[MACE-MPA-0+D3(BJ) (machine-learned potential)] 2H-SiC: cell volume per atom = 10.4 Å^3/atom; vs observed: volume = 10.34 Å³/atom (diffraction)
[AM05] ordered Hg₀.₅Zn₀.₅S [R3m]: cell volume per atom = 22.7 Å^3/atom
[DFT-PBEsol] ordered In₀.₇₅Al₀.₂₅Se [I4̄2m]: cell volume per atom = 25.6 Å^3/atom
[MACE-MPA-0 (machine-learned potential)] ZrV [Pm3̄m]: cell volume per atom = 18.5 Å^3/atom
[DFT-PBEsol] Fe₂Ni₃ [C2/m]: cell volume per atom = 10.7 Å^3/atom
[DFT (LDA)] Si₄Ge₃C [P4̄3m]: cell volume per atom = 17.7 Å^3/atom
[DFT-PBEsol] TiSn₂SiO₈ [P3m1]: cell volume per atom = 24.4 Å^3/atom
[rev-vdW-DF2] BN [P6̄m2]: cell volume per atom = 8.9 Å^3/atom; vs observed: BN (F-43m): volume = 5.91 Å³/atom (diffraction)
[PET-MAD-S 1.6 (machine-learned potential)] K₂PtC₂ [P3̄m1]: cell volume per atom = 23.5 Å^3/atom
[PET-MAD-S 1.6 (machine-learned potential)] HfTaC₂ [P4̄m2]: cell volume per atom = 14.8 Å^3/atom
[MACE-MPA-0 (machine-learned potential)] LiZn₂Mn₃O₈ [R3m]: cell volume per atom = 10.8 Å^3/atom
[MACE-MPA-0 (machine-learned potential)] PtPd₂Ni [R3m]: cell volume per atom = 14.5 Å^3/atom
[SevenNet-l3i5 (machine-learned potential)] ordered Si₀.₅Ge₀.₅ [Pmm2]: cell volume per atom = 21.9 Å^3/atom
[MACE-MPA-0+D3(BJ) (machine-learned potential)] Se [C2]: cell volume per atom = 28.7 Å^3/atom; vs observed: Se (P21/c): volume = 29.81 Å³/atom (299 K, diffraction)
[DFT-PBEsol] HfSiSe [P4/nmm]: cell volume per atom = 17.5 Å^3/atom; vs observed: volume = 18.27 Å³/atom (diffraction)
[DFT-PBE] rock-salt ZrC [Fm3̄m]: cell volume per atom = 13.1 Å^3/atom; vs observed: volume = 12.98 Å³/atom (298 K, diffraction)
[r2SCAN+D3(BJ)] VMoO5 [P4/n]: cell volume per atom = 12.8 Å^3/atom; vs observed: volume = 13.30 Å³/atom (diffraction)
[DFT (LDA)] ScInAl2N4 [Pm]: cell volume per atom = 12.1 Å^3/atom
[DFT-PBEsol] Li2ZrN2 [P-3m1]: cell volume per atom = 10.0 Å^3/atom
[DFT-PBE] Tc [Fm3̄m]: cell volume per atom = 14.5 Å^3/atom; vs observed: Tc (P63/mmc): volume = 14.30 Å³/atom (diffraction)
[DFT-r2SCAN] zircon-type ScPO4 [I41/amd]: cell volume per atom = 10.5 Å^3/atom; vs observed: volume = 10.43 Å³/atom (diffraction)
[SevenNet-l3i5 (machine-learned potential)] ScInAl₂O₆ [Imm2]: cell volume per atom = 10.0 Å^3/atom
[DFT-PBE] Ru [Fm3̄m]: cell volume per atom = 13.8 Å^3/atom; vs observed: Ru (P63/mmc): volume = 13.57 Å³/atom (diffraction)
[DFT (LDA)] Y₂ScAl₃N₆ [C2/m]: cell volume per atom = 10.6 Å^3/atom
[DFT-PBEsol] Fe₃Co₅ [Amm2]: cell volume per atom = 10.7 Å^3/atom
[PET-OMAD-S (machine-learned potential)] Tl₂ZnCl₄ [P2₁]: cell volume per atom = 28.5 Å^3/atom
[PET-MAD-S 1.6 (machine-learned potential)] cotunnite-type CaF₂: cell volume per atom = 12.3 Å^3/atom; vs observed: CaF2 (Fm-3m): volume = 13.59 Å³/atom (diffraction)
[PET-OMat-S (machine-learned potential)] CoAl [P6₃/mmc]: cell volume per atom = 12.3 Å^3/atom
[DFT-r2SCAN] PdPtSn₈ [C222]: cell volume per atom = 24.1 Å^3/atom
[PBE+D3(BJ)] ordered NbS₁.₅Te₀.₅ [Pmn2₁]: cell volume per atom = 20.6 Å^3/atom
[DFT-PBEsol] MnP-type PdGe [Pnma]: cell volume per atom = 15.8 Å^3/atom; vs observed: volume = 15.75 Å³/atom (diffraction)
[PET-OMAD-S (machine-learned potential)] CSi₅ [I4̄m2]: cell volume per atom = 16.3 Å^3/atom